First-principles data

formula, symmetry, system, method, remark, highest-frequency Γ mode without LO–TO splitting [cm^-1], measured
tetragonal PdCuGa2, "P4/mmm, no. 123", -, PET-OMAD-S (machine-learned potential), without LO-TO splitting, 198, -
In3GaAsSb3, Pm, on the lattice of In3GaPSb3, PBEsol, without LO-TO splitting, 218, -
trigonal Cd3Hg2ZnS6, "P3m1, no. 156", -, PET-OMAD-S (machine-learned potential), without LO-TO splitting, 317, -
hexagonal ZnTe, "P6_422, no. 181", +2.4% (11-20) biaxial strain, HSE06, without LO-TO splitting, 182, "unstrained ZnTe (zinc blende, F-43m): highest zone-centre phonon = 177 cm⁻¹ (single crystal, 300 K, off-resonance Raman)"